Computed values

| Compound | Symmetry | System | Functional | Remark | Result | observed |
|---|---|---|---|---|---|---|
| Ag₂Th (112̄0) | P6/mmm | thickness t = 12.0 Å | r2SCAN meta-GGA | - | mean NN distance 2.950 Å; film thickness measured between the outermost atomic centers 9.786 Å; shortest interatomic distance 2.795 Å | - |
| Mo₃W (0001) | R3̄m | thickness t = 5.5 Å | DFT-LDA | - | vacuum work function 3.89 eV | - |
| GaHf₂ | I4/mcm | neutral Ga-on-Hf antisite defect, periodic cell with 24 atoms | DFT (PBE) | - | average outward movement of the atoms coordinating the defect site 0.023 Å; largest displacement of a host atom 0.067 Å | - |
| HfN | Immm | - | DFT (PBEsol) | - | N(E) within ~0.4 eV of E_F 0.293 states/eV per atom; direction-averaged Drude plasma frequency 9.368 eV; direction-averaged resistivity scaling figure of merit (ρ_0λ) 6.449 10⁻¹⁶ Ω m² | HfN (Fm-3m): plasma energy 7.3 eV (film, 295 K, Drude-Lorentz fit to published optical spectra) |
| CoPtNi2Si4 | Pm | - | DFT-LDA | - | N(E) within ~0.4 eV of E_F 0.296 states/eV per atom | - |
| TaC | - | (11-20) film, about 8 Å thick, with W for the outermost Ta | PW91 | - | vacuum work function 4.63 eV | - |
| TiSiC2 | P3m1 | - | DFT (PBE) | without LO-TO splitting | highest Γ-point phonon frequency 809 cm-1 | - |
| BiSbTe₃ | R3m | - | PBE+D3 | - | V/N 33.5 A^3/atom | - |
| Ge₁₁Si₃ | P1 | In dopant on a Ge site (site 6 of 11), 1 out of 22 | DFT (PBEsol) | - | calculated highest occupied to lowest unoccupied eigenvalue gap 0.000 eV | - |
| cubic AlAs | - | - | DFT (PBEsol) | - | V/N 22.9 A^3/atom | volume 22.67 Å³/atom (diffraction) |
| Fe4SbAs | P4mm | - | rSCAN | - | magnetic moment 1.68 μ_B/atom | - |
| GaInNSb | P3m1 | - | DFT (PBEsol) | - | E_form 0.10 eV/atom | - |
| TiNbSi2 | Immm | (010) surface, 8.9 Å film | rev-vdW-DF2 | - | vacuum work function 4.06 eV | - |
| Ba₃O₉RuSn₂ | P3̄m1 | - | DFT (PBEsol) | - | magnetic moment 0.13 μ_B/atom | - |
| InN₂Sc | R3̄m | neutral Sc-site vacancy, periodic cell with 28 atoms | DFT (PBEsol) | - | average outward movement of the atoms coordinating the defect site 0.172 Å; largest displacement of a host atom 0.172 Å | - |
| Ga₂In₂Se₃Te | P3m1 | - | PBE+D3(BJ) | - | a 3.966 Å; cell parameter along the c axis 16.40 Å | - |
| AlAs₆Ga₃In₂ | P31m | - | DFT (PBEsol) | - | maximum phonon frequency at Γ (simulation cell) 354.3 cm-1; formation energy referenced to the P3m1 phases of InGaAs₂ and AlGaAs₂ -4.198 meV/atom | - |
| MgSe₂Zn | R3m | - | DFT-LDA | - | a 4.029 Å; cell parameter along the c axis 19.90 Å; ρ_calc 4.409 g/cc; mean NN distance 2.440 Å; shortest interatomic distance 2.406 Å | - |
| CoNi₂Si₆ (0 0 1) | Immm | thickness t = 22.7 Å | DFT (PBEsol) | - | mean NN distance 2.302 Å; film thickness measured between the outermost atomic centers 20.86 Å; shortest interatomic distance 2.251 Å | - |
| Ga₄SSe₃ | P3m1 | I dopant on a Se site (site 2 of 3), 1 out of 12 | PET-OMat-S (machine-learned potential) | doubtful: it includes the strain energy of another functional's geometry | substitution energy 1.02 eV | - |
| MoSSe | P3̄m1 | neutral S self-interstitial, 36-atom supercell, referenced to the pure elements | r2SCAN+D3(BJ) | - | formation enthalpy 1.39 eV | - |
| NbSSe₃Ta | P3m1 | Sb dopant on a Ta site, 1 out of 4 | PBE+D3(BJ) | doubtful | N(E) within ~0.4 eV of E_F 0.569 states/eV per atom | - |
| Lu₄SSe₃ | Pm3̄m | - | r2SCAN meta-GGA | - | N(E) within ~0.4 eV of E_F 0.411 states/eV per atom; maximum phonon frequency at Γ (simulation cell) 236.1 cm-1; formation energy referenced to the Fm3̄m phases of LuS and LuSe 20.31 meV/atom | - |
| Br₃CsV | P6₃/mmc | - | DFT (PBEsol) | not the ground state | maximum local spin moment 2.472 μB | ordered moment 1.87 μB (CsNiCl3 type, for V, neutron diffraction) |